DFT results

Within LDA, SnGeSi10 (Cm) (remark: doubtful: it includes the strain energy of another functional's geometry) is found to have an enthalpy of formation of 0.07 eV atom⁻¹.

ordered Hf0.5Zr0.5O2 (Cmmm) was studied in HSE06@PBE, where its calculated electronic band gap equals 5.61 eV.

Within PBE, ordered Ge1.5Si1.5N4 (C2) is found to have an average electron effective mass of 0.39 m_e.

Nb5N6 (P6_3/mcm) (biaxially strained by +3% in the (11-20) plane, cell otherwise fixed) was studied in PET-OMat-S (machine-learned potential), where its total energy per atom referenced to zero strain equals 38.03 meV/atom and its average in-plane stress (σxx + σyy)/2 (tensile > 0) equals 16.51 GPa.

When FeAl (Pm-3m) is measured, the ordered moment is 0 μB (for Fe). Within PBEsol, FeAl (Pm-3m) is found to have a c12 of 148.2 GPa, a c44 of 152.8 GPa, a maximum local spin moment of 0.723 Bohr magnetons, a Hill-averaged Poisson ratio of 0.262, a longitudinal wave speed cL in a polycrystal of 7.525 km/s and a polycrystalline transverse sound velocity of 4.271 km/s.

In2Ga2P3As (R3m) (uniaxial [0001] strain of +1.5%) was studied in rSCAN, where its hole effective mass mh* harmonically averaged over directions equals 0.165 m_e.

Within PBE, a 2D sheet of BiSbTe3 is found to have an EA of 4.45 eV.

SnSiO4 (Cc) (-0.5% uniaxial strain along [100]) was studied in r2SCAN (remark: doubtful), where its hole effective mass mh* harmonically averaged over directions equals 5.284 m_e.

BiP (R3m) was studied in PBE, where its mean atomic volume equals 26.5 A^3/atom.

Within PBE, ScInGa2O6 (Cm) ((001) plane strained biaxially by +1%) is found to have an average electron effective mass of 0.26 m_e.

Within r2SCAN+D3(BJ)-ATM+SOC, In4TeSeS2 (P3m1) ((0001) plane strained biaxially by +3%) is found to have a calculated direct band gap of 0.293 eV.

CSiO4 (P2_1) was studied in PBEsol, where its hole effective mass mh* harmonically averaged over directions equals 2.507 m_e.

Within PBE, GaAlAsSb (R3m) ((10-10) plane strained biaxially by -2%) (remark: without LO-TO splitting) is found to have a highest phonon wavenumber at q = 0 (without LO–TO splitting) of 327 cm⁻¹.

Within MACE-MPA-0 (machine-learned potential), Cd2SnMgO4 (Pmm2) is found to have an enthalpy of formation of -1.55 eV atom⁻¹.

HgCdSTe (P3m1) was studied in Stillinger-Weber (force field), where its K0 equals 48 GPa.

Within PBEsol0, B20 CoSi (P213) (-1% biaxial strain in the (001) plane) is found to have a calculated direct band gap of 0.827 eV.

Fe9CoPd2 (P4/mmm) was studied in MACE-MPA-0 (machine-learned potential), where its c44 equals 109.2 GPa, its Hill-averaged Poisson ratio equals 0.329, its longitudinal wave speed cL in a polycrystal equals 5.668 km/s, its polycrystalline transverse sound velocity equals 2.860 km/s and its θD^el equals 410.6 K.

orthorhombic BaTiO3 was studied in PBEsol, where its softest optical mode frequency at q = 0 (negative if unstable) equals -78.53 cm⁻¹.

RuCuZn4 (P6/mmm) (constrained to the NiCuZn4 lattice) was studied in PW91, where its electronic density of states near the Fermi level (within about 0.2 eV) equals 0.419 states/eV per atom.

Mn2Cu3 (I4/mmm) (uniaxial [100] strain of +0.5%) was studied in MACE-MPA-0 (machine-learned potential), where its total energy per atom referenced to zero strain equals 0.005 meV/atom and its uniaxial tensile stress (negative in compression) equals 0.020 GPa.

YScAl2O6 (P-3m1) ((10-10) plane strained biaxially by +2.4%) was studied in PBEsol, where its mean atomic volume equals 11.3 A^3/atom.

Hf5Zr2C7 (I4/mmm) ((001) plane strained biaxially by -2%) was studied in PET-OMAD-S (machine-learned potential), where its total energy per atom referenced to zero strain equals 18.10 meV/atom and its average in-plane stress (σxx + σyy)/2 (tensile > 0) equals -12.45 GPa.

Pb2TiRuO6 (I4/m) was studied in SevenNet-0 (machine-learned potential), where its enthalpy of formation equals -1.65 eV atom⁻¹.

As measured, Si3N4 (P63/m) has a = 7.608, c = 2.91 Å (β) and a density of 3.2 g/cm³ (β, whisker). Within PBE, β-Si3N4 (P63/m) is found to have a unit-cell edge length a of 7.661 Å, a lattice parameter c of 2.925 Å, a ρ of 3.134 g/cm^3, an average distance from each atom to its closest neighbor of 1.744 Å, a minimum first-shell coordination distance d_min of N of 1.742 Å and a largest N–ligand distance in the first coordination shell of 1.748 Å.

GeSi9 (I-4) (-1.6% biaxial strain in the (001) plane) was studied in MACE-MPA-0 (machine-learned potential), where its mean atomic volume equals 20.4 A^3/atom.

ordered Mg0.5Hg0.5Se (R3m) ((10-10) plane strained biaxially by +2%) was studied in HSE06@PBE, where its calculated direct band gap equals 1.021 eV.

Within GW (G0W0 from PBE), SnSiC2 (P-4m2) (-1.5% biaxial strain in the (110) plane) is found to have a calculated direct band gap of 2.636 eV.

Within MACE-MPA-0 (machine-learned potential), Mn2PtPd3Ni6 (Pmm2) (remark: without LO-TO splitting) is found to have a highest phonon wavenumber at q = 0 (without LO–TO splitting) of 241 cm⁻¹.

Within PBE, HfZr3N4 (Cmmm) (+0.8% biaxial strain in the (010) plane) is found to have a largest Zr–ligand distance in the first coordination shell of 2.347 Å and a strain component in the direction normal to (010) of -0.306 %.

Within MEAM (force field), CoFeNi2 (P4mm) (remark: without LO-TO splitting) is found to have a highest phonon wavenumber at q = 0 (without LO–TO splitting) of 304 cm⁻¹.

Within PET-OMat-S (machine-learned potential), TaSiC2 (P-4m2) is found to have a K0 of 189 GPa.

Within PBEsol, NbMnC (Pnc2) is found to have a softest optical mode frequency at q = 0 (negative if unstable) of 97.92 cm⁻¹.